Benchmark for NiMoO4 (C2/m)

Band gap. Calculations give 3.35 eV with r²SCAN+U. Measurements give 2.81 eV (optical gap, powder, UV-Vis diffuse reflectance), 2.2 eV, 2.35 eV (monoclinic alpha-NiMoO4, powder, UV-Vis absorption) and 2.0 eV.

Formation energy. Calculations give -1.736 eV/atom with r²SCAN+U. In the lab it is -251.3 kcal/mol, or -1.816 eV/atom (formation enthalpy, 298 K).

Direct gap. Calculations give 3.64 eV with r²SCAN+U. In the lab it is 2.99 eV (smallest direct gap, single crystal, 295 K, optical absorption).